DFT results

As measured, PbS (Fm-3m) has a refractive index of 4.1. According to DFT-r2SCAN, galena (PbS) (Fm-3m) (structure relaxed with r2SCAN+D4) (remark: of the electrons alone, at long wavelengths) has a refractive index n of 3.77 and a birefringence of 0.000. In the lab, NH6AsO4 (I-42d) shows a refractive index of 1.5101 (at 1000 nm, along c). At the r2SCAN+D3 level, NH6AsO4 (I-42d) (remark: of the electrons alone, at long wavelengths) shows a refractive index n of 1.58 and a birefringence of 0.0902. At the DFT-PBE level, trirutile CoTa₂O₆ (remark: of the electrons alone, at long wavelengths) shows a refractive index n of 2.60 and a birefringence of 0.0895. In the lab, CsF (Fm-3m) shows a refractive index of 1.48 (emission peak 390 nm). At the DFT-r2SCAN level, rocksalt CsF (structure relaxed with r2SCAN+D4) (remark: of the electrons alone, at long wavelengths) shows a refractive index n of 1.51 and a birefringence of 0.000. At the DFT-HSE06 level, orthorhombic GdAlO₃ (r2SCAN-optimized structure) (remark: on the structure from r²SCAN, of the electrons alone, at long wavelengths) shows a refractive index n of 1.98 and a birefringence of 0.0278. Measurements on Ca2MgSi2O7 (P-421m) find a refractive index of 1.633 (akermanite, at 589 nm) and a size of the birefringence of 0.008 (åkermanite, at 589 nm, approximate value). According to RPBE, Ca₂MgSi₂O₇ (P-42₁m) (remark: of the electrons alone, at long wavelengths) has a refractive index n of 1.68 and a birefringence of 0.0144. As measured, Be3Al2Si6O18 (P6/mcc) has a refractive index of 1.582 (beryl, single crystal, at 589 nm, mean of the principal indices) and a size of the birefringence of 0.006 (beryl, aquamarine and emerald). At the DFT-PBE level, Be3Al2Si6O18 (P6/mcc) (remark: of the electrons alone, at long wavelengths) shows a refractive index n of 1.59 and a birefringence of 0.00354. Experimentally, ZnSiP2 (I-42d) has a refractive index of 3.06 (at 900 nm, in the basal plane, 300 K) and a size of the birefringence of 0.0065 (at 2066 nm, 77 K). According to r2SCAN with independent particles and HSE06's gap, chalcopyrite-type ZnSiP₂ (r2SCAN-optimized structure) (remark: at long wavelengths) has a refractive index n of 3.01 and a birefringence of 0.0107. At the r2SCAN+U with independent particles and r2SCAN+U's gap, at 589 nm level, spinel CdCr2O4 (Fd-3m) (on the r2SCAN+U structure) shows a refractive index n of 2.37 and a birefringence of 0.000. Experimentally, SrSe (Fm-3m) has a refractive index of 2.22 (at 589 nm). At the DFT-PBEsol level, rocksalt SrSe (Fm-3m) (after r2SCAN+rVV10 structural relaxation) (remark: on the structure from r²SCAN+rVV10, of the electrons alone, at long wavelengths) shows a refractive index n of 2.31 and a birefringence of 0.000. According to DFT-r2SCAN, Na₂W₂O₇ (Cmce) (remark: of the electrons alone, at long wavelengths) has a refractive index n of 1.76 and a birefringence of 0.200. At the revPBE level, rhombohedral PrAlO₃ (remark: of the electrons alone, at long wavelengths) shows a refractive index n of 2.15 and a birefringence of 0.0279. According to B3LYP, Nd₂Ti₂O₇ (P2₁) (remark: of the electrons alone, at long wavelengths) has a refractive index n of 2.15 and a birefringence of 0.0939. In experiments on KTaO3 (Pm-3m), the refractive index is 2.24 (cubic, single crystal, at 623 nm). According to DFT-HSE06, KTaO₃ (Pm-3m) (r2SCAN-optimized structure) (remark: on the structure from r²SCAN, of the electrons alone, at long wavelengths) has a refractive index n of 2.13 and a birefringence of 0.000. When KZnF3 (Pm-3m) is measured, the refractive index is 1.53 (at 589 nm). At the HSE06+D3 level, perovskite KZnF3 (Pm-3m) (remark: of the electrons alone, at long wavelengths) shows a refractive index n of 1.48 and a birefringence of 0.000. Experimentally, SrTiO3 (Pm-3m) has a refractive index of 2.49 (average index, visible). Experimentally, SrTiO3 (phase not stated) has a size of the birefringence of 0.001 (single crystal, 99% 18O-substituted, ferroelectric, approximate low-temperature maximum, zero field, rotating analyzer). According to revPBE+D3, cubic SrTiO₃ (Pm-3m) (remark: of the electrons alone, at long wavelengths) has a refractive index n of 2.49 and a birefringence of 0.000. As measured, LiH (Fm-3m) has a refractive index of 1.9 (prism indices at 436-589 nm extrapolated to infinite wavelength). According to HSEsol, NaCl-type LiH (remark: of the electrons alone, at long wavelengths) has a refractive index n of 2.03 and a birefringence of 0.000. Experiment gives CuI (F-43m) a refractive index of 2.385 (marshite, at 535 nm, natural crystal, Tl line). According to r2SCAN0, gamma-CuI (remark: of the electrons alone, at long wavelengths) has a refractive index n of 2.17 and a birefringence of 0.000. In experiments on MgTiO3 (R-3), the refractive index is 2.19 (geikielite (hexagonal), mean index). According to RPBE, geikielite (MgTiO₃) (R-3) (remark: of the electrons alone, at long wavelengths) has a refractive index n of 2.16 and a birefringence of 0.300. At the DFT-r2SCAN level, chalcopyrite CdSiAs2 (I-42d) (on the r2SCAN+rVV10 structure) (remark: of the electrons alone, at long wavelengths) shows a refractive index n of 3.36 and a birefringence of 0.0164. In the lab, KIO4 (I41/a) shows a refractive index of 1.6205 (tetragonal, at 589 nm). According to DFT-r2SCAN, KIO4 (I41/a) (remark: of the electrons alone, at long wavelengths) has a refractive index n of 1.63 and a birefringence of 0.0321. According to PBE+U, Ba₃NiTa₂O₉ (P-3m1) (remark: of the electrons alone, at long wavelengths) has a refractive index n of 2.20 and a birefringence of 0.0193. When LiIO3 (P63) is measured, the refractive index is 1.883 (hexagonal, at 633 nm) and the size of the birefringence is 0.15 (α, single crystal, approximate, no - ne). According to r2SCAN with independent particles and HSE06's gap, at 589 nm, LiIO₃ (P6₃) (r2SCAN-optimized structure) has a refractive index n of 1.96 and a birefringence of 0.227. According to r2SCAN with spin-orbit coupling, InBr (Cmcm) (after r2SCAN+rVV10 structural relaxation) (remark: by independent particles and with the shift to HSE06's gap, at long wavelengths) has a refractive index n of 2.72 and a birefringence of 0.320. In the lab, BaSO4 (Pnma) shows a refractive index of 1.637 (barite, at 589 nm, mean index) and a size of the birefringence of 0.012 (baryte, single crystal, at 589 nm). At the DFT (LDA) level, BaSO₄ (Pnma) (remark: of the electrons alone, at long wavelengths) shows a refractive index n of 1.73 and a birefringence of 0.0188. At the B3LYP level, cubic BaZrO3 (Pm-3m) (remark: of the electrons alone, at long wavelengths) shows a refractive index n of 2.05 and a birefringence of 0.000. In the lab, LiBaF3 (Pm-3m) shows a refractive index of 1.64 (at 193 nm). At the r2SCAN with spin-orbit coupling, by independent particles and with the shift to HSE06's gap, at 589 nm level, LiBaF3 (Pm-3m) (on the r2SCAN structure) shows a refractive index n of 1.57 and a birefringence of 0.000. According to PBE+D3, Mn₄Nb₂O₉ (P-3c1) (remark: D3 may have made this false; of the electrons alone, at long wavelengths) has a refractive index n of 2.76 and a birefringence of 0.190. According to PBE+D3, beta-Ag₂MoO₄ (remark: D3 may have made this false; of the electrons alone, at long wavelengths) has a refractive index n of 2.30 and a birefringence of 0.000. In experiments on LiNbO3 (R3c), the refractive index is 2.286 (single crystal, n0) and the size of the birefringence is 0.0919 (single crystal, at 600 nm). According to r2SCAN0, ferroelectric LiNbO₃ (remark: of the electrons alone, at long wavelengths) has a refractive index n of 2.08 and a birefringence of 0.0605. In experiments on FeS2 (Pa-3), the refractive index is 2.6 (at 550 nm). At the DFT-PBEsol level, iron pyrite (FeS₂) (r2SCAN-optimized structure) (remark: on the structure from r²SCAN, of the electrons alone, at long wavelengths) shows a refractive index n of 4.58 and a birefringence of 0.000. Experiment gives KCl (Fm-3m) a refractive index of 1.4903 (face-centered cubic). At the r2SCAN+rVV10 with independent particles and HSE06's gap, at 589 nm level, rocksalt KCl (after r2SCAN+rVV10 structural relaxation) shows a refractive index n of 1.56 and a birefringence of 0.000.